Crystal & Space group & Case & Method & Result & measured \\
\hline
ordered LiIn$_{0.5}$Ga$_{0.5}$Te$_{2}$ & I$\bar{4}$, No. 82 & start: r²SCAN & GW (G0W0 from r2SCAN) & calculated band gap E$_{g}$ 2.84 eV & - \\
Li$_{5}$Cl$_{2}$F$_{3}$ & P4/nmm, No. 129 & - & r²SCAN & mean atomic volume 12.3 Å3/atom & - \\
Li$_{4}$BeB$_{2}$N$_{4}$ & P2, No. 3 & - & r²SCAN & heat of formation -0.97 eV/atom & - \\
K$_{2}$Pd$_{3}$O$_{6}$ & P$\bar{1}$, No. 2 & - & r²SCAN & mean atomic volume 14.2 Å3/atom & - \\
KNaSe & Pnma, No. 62 & - & HSE06 & mean atomic volume 28.2 Å3/atom & volume 28.00 Å³/atom (diffraction) \\
Cs$_{2}$LiLaBi$_{2}$ & P$\bar{4}$m2, No. 115 & - & HSE06 & calculated band gap E$_{g}$ 1.60 eV & - \\
C$_{5}$H$_{7}$S$_{2}$Cl & P2$_{1}$/m, No. 11 & window: 350 800 & r2SCAN+D4 & wavenumber of the most intense Raman band in the 350–800 cm⁻¹ region 515 cm^-1; absolute Raman efficiency of the dominant line in the 350–800 cm⁻¹ window 1068.0 10⁻⁹ per cm and steradian; combined scattering efficiency of all Raman peaks from 350 to 800 cm⁻¹ (longitudinal optical phonons omitted) 1517.8 10⁻⁹ per cm and steradian; area of the dominant Raman band in the 350–800 cm⁻¹ window normalised to the whole-spectrum area 22 %; highest zone-centre vibrational wavenumber excluding the longitudinal-optical (LO) shift 3178 cm^-1 & - \\
spinel CoCr2O4 & Fd-3m & - & r2SCAN+rVV10 & net magnetization 0.43 Bohr magnetons per atom & saturation moment per atom 0.0257 μB (spinel, 4 K) \\
NaTaN$_{2}$ & R$\bar{3}$m, No. 166 & - & r²SCAN & density 8.11 g/cc; formation energy with respect to competing phases -171 meV per atom; cohesive energy of the solid 5.76 eV/atom & - \\
BaMgO$_{2}$ & R$\bar{3}$m, No. 166 & - & PBE & net magnetization 0.00 Bohr magnetons per atom & - \\
Be12C3N4 & R3 & - & PBE & mean atomic volume 6.9 Å3/atom & - \\
LaBe2H7 & Cm & - & PBEsol & mean atomic volume 8.3 Å3/atom & - \\
KAg2AsSe4 & I-42m & - & r2SCAN+rVV10 & net magnetization 0.00 Bohr magnetons per atom & - \\
Cd3AsI3 & P3m1 & - & r2SCAN+rVV10 & net magnetization 0.00 Bohr magnetons per atom & - \\
CdB$_{2}$O$_{4}$ (cadmium metaborate) & C2/c, No. 15 & - & HSE06 & calculated minimum direct band gap 5.52 eV; density 4.34 g/cc & - \\
CsRb4AuSn4 & I-4 & - & HSE06 & calculated minimum direct band gap 1.29 eV & - \\